Simulation summary

[PBEsol] δ-Ni2Si: lattice constant a = 4.913 Å, unit cell dimension b = 3.697 Å, cell parameter along the c axis = 7.006 Å, crystallographic density Dx = 7.591 g/cc, mean NN distance = 2.299 Å, shortest interatomic contact = 2.291 Å [expt.: a = 5.001, b = 3.727, c = 7.054 Å (powder, Guinier X-ray diffraction, on the paper's own axes), density 7.2 g/cm³ (290 K)]
[PBE+D3(BJ)] Ga2TeSe (Cm, no. 8): lattice constant a = 16.91 Å, unit cell dimension b = 3.954 Å, cell parameter along the c axis = 10.07 Å, crystallographic density Dx = 5.270 g/cc, mean NN distance = 2.508 Å, conventional-cell β = 103.7 degrees
[PBE] Pt3PdSi4 (Pm): lattice constant a = 5.647 Å, unit cell dimension b = 3.593 Å, cell parameter along the c axis = 6.031 Å
[r²SCAN] RbSO2F (P21/m, no. 11): lattice constant a = 4.768 Å, unit cell dimension b = 5.893 Å, cell parameter along the c axis = 7.033 Å, conventional-cell β = 106.2 degrees [expt.: a = 7.175, b = 5.859, c = 4.842 Å (on the paper's own axes)]
[PBEsol] In3GaO6 (R3, no. 146), zinc on the indium site (site 1 of 3), 1-in-12 replacement: lattice constant a = 5.372 Å, cell parameter along the c axis = 14.20 Å, mean dopant-site bond length (CN = 6) = 2.140 Å, relative change in mean atomic volume = -0.943 %
[PBE] FeSi-type PtGa: lattice constant a = 4.972 Å [expt.: a = 4.91 Å (FeSi type, X-ray diffraction)]
[PBEsol] VCo2Sn (Fm-3m), Bi substituting for Sn, 1 in 8: lattice constant a = 5.955 Å, mean dopant-site bond length (CN = 8) = 2.617 Å, relative change in mean atomic volume = 0.937 %
[PBEsol] Mg2TiSiO6 (R3, no. 146), niobium on the titanium site, 1-in-4 replacement: lattice constant a = 4.957 Å, cell parameter along the c axis = 13.55 Å, mean dopant-site bond length (CN = 6) = 2.013 Å, relative change in mean atomic volume = 1.358 %
[PBEsol] η2-AlCu (C2/m), Zn substituting for Cu (site 3 of 3), 1 in 15: lattice constant a = 12.01 Å, unit cell dimension b = 4.064 Å, cell parameter along the c axis = 6.869 Å, mean dopant-site bond length (CN = 11) = 2.605 Å, relative change in mean atomic volume = 0.923 %
[PBE] Al2PAs (R3m, no. 160), zinc on the aluminum site (next to 4 As), 1-in-16 replacement: lattice constant a = 3.957 Å, cell parameter along the c axis = 39.14 Å, mean dopant-site bond length (CN = 4) = 2.460 Å, relative change in mean atomic volume = -0.131 %
[PBE] CuAu-ordered InGaSb2: lattice constant a = 4.535 Å, cell parameter along the c axis = 6.466 Å
[PBE] C15 CaPt2 (Fd-3m), Sc substituting for Ca, 1 in 8: lattice constant a = 7.686 Å, mean dopant-site bond length (CN = 16) = 3.189 Å, relative change in mean atomic volume = -0.934 %